AgSc3As2Se2 (P-4m2) was studied in SevenNet-l3i5 (machine-learned potential), where its Hill shear modulus equals 8.16 GPa, its aggregate Young's modulus Y (VRH) equals 23.05 GPa, its single-crystal elastic constant C11 equals 59.01 GPa, its single-crystal elastic constant C12 equals 33.41 GPa, its single-crystal elastic constant C13 equals 40.00 GPa and its single-crystal elastic constant C33 equals 50.02 GPa.
Within DFT (PBEsol), ScAgGa2 (Fm-3m) is found to have a Hill shear modulus of 21.95 GPa, an aggregate Young's modulus Y (VRH) of 60.83 GPa, a Hill-averaged Poisson ratio of 0.386, a longitudinal wave speed c_L in a polycrystal of 4.076 km/s, a shear sound speed (polycrystalline) of 1.760 km/s and a θ_D from elastic constants of 229.7 K.
Within SevenNet-l3i5 (machine-learned potential), LiLuAg (P-62m) (remark: doubtful: it relaxed to a cell whose proportions differ from the given one's by over 8%) is found to have a Hill shear modulus of 17.28 GPa, an aggregate Young's modulus Y (VRH) of 46.77 GPa, a single-crystal elastic constant C11 of 67.79 GPa, a single-crystal elastic constant C12 of 36.46 GPa, a single-crystal elastic constant C13 of 48.36 GPa and a single-crystal elastic constant C33 of 85.62 GPa.
TaAsO5 (P4/nmm) was studied in SevenNet-0 (machine-learned potential), where its Hill shear modulus equals 56.30 GPa, its aggregate Young's modulus Y (VRH) equals 145.9 GPa, its single-crystal elastic constant C11 equals 250.6 GPa, its single-crystal elastic constant C12 equals 70.72 GPa, its single-crystal elastic constant C13 equals 74.38 GPa and its single-crystal elastic constant C33 equals 156.4 GPa.
Ti3AlC (Pm-3m) was studied in PET-OMAD-S (machine-learned potential), where its Hill shear modulus equals 91.84 GPa, its aggregate Young's modulus Y (VRH) equals 228.5 GPa, its single-crystal elastic constant C11 equals 308.2 GPa, its single-crystal elastic constant C12 equals 68.88 GPa, its single-crystal elastic constant C44 equals 76.86 GPa and its Hill-averaged Poisson ratio equals 0.244. Experiment gives it a shear modulus of 83.4 GPa (powder), a Young's modulus of 208.9 GPa (powder) and a Poisson's ratio of 0.25 (powder).
Within PET-MAD-S 1.6 (machine-learned potential), Zr4V4SiGe3 (I4mm) is found to have a Hill shear modulus of 51.16 GPa, an aggregate Young's modulus Y (VRH) of 136.3 GPa, a single-crystal elastic constant C11 of 278.3 GPa, a single-crystal elastic constant C12 of 37.70 GPa, a single-crystal elastic constant C13 of 79.05 GPa and a single-crystal elastic constant C33 of 268.7 GPa.
Within PET-OMat-S (machine-learned potential), InGa2Te2 (R3m) is found to have a Hill shear modulus of 16.70 GPa, an aggregate Young's modulus Y (VRH) of 42.56 GPa, a Hill-averaged Poisson ratio of 0.275, a longitudinal wave speed c_L in a polycrystal of 2.977 km/s, a shear sound speed (polycrystalline) of 1.660 km/s and a θ_D from elastic constants of 181.4 K.
Nb6IrPd (I4/mmm) was studied in PET-OMat-S (machine-learned potential), where its Hill shear modulus equals 48.15 GPa, its aggregate Young's modulus Y (VRH) equals 133.2 GPa, its single-crystal elastic constant C11 equals 271.8 GPa, its single-crystal elastic constant C12 equals 158.8 GPa, its single-crystal elastic constant C13 equals 148.4 GPa and its single-crystal elastic constant C33 equals 257.9 GPa.
YVN2 (R-3m) was studied in PET-OMAD-S (machine-learned potential), where its Hill shear modulus equals 154.9 GPa, its aggregate Young's modulus Y (VRH) equals 379.6 GPa, its single-crystal elastic constant C11 equals 417.6 GPa, its single-crystal elastic constant C12 equals 134.0 GPa, its single-crystal elastic constant C13 equals 128.8 GPa and its single-crystal elastic constant C33 equals 456.2 GPa.
Within SevenNet-0 (machine-learned potential), WMnFeAl (F-43m) is found to have a Hill shear modulus of 58.93 GPa, an aggregate Young's modulus Y (VRH) of 163.7 GPa, a single-crystal elastic constant C11 of 299.2 GPa, a single-crystal elastic constant C12 of 219.7 GPa, a single-crystal elastic constant C44 of 76.72 GPa and a Hill-averaged Poisson ratio of 0.389.
Cs2PtF6 (caesium hexafluoroplatinate(IV)) (Fm-3m) was studied in DFT (PBEsol), where its Hill shear modulus equals 7.38 GPa, its aggregate Young's modulus Y (VRH) equals 19.35 GPa, its single-crystal elastic constant C11 equals 27.15 GPa, its single-crystal elastic constant C12 equals 12.07 GPa and its single-crystal elastic constant C44 equals 7.27 GPa.
Sr3Ag2Zn2P4 (P-3m1) was studied in PET-OMat-S (machine-learned potential), where its Hill shear modulus equals 35.02 GPa, its aggregate Young's modulus Y (VRH) equals 87.40 GPa, its single-crystal elastic constant C11 equals 119.8 GPa, its single-crystal elastic constant C12 equals 41.60 GPa, its single-crystal elastic constant C13 equals 29.09 GPa and its single-crystal elastic constant C33 equals 88.98 GPa.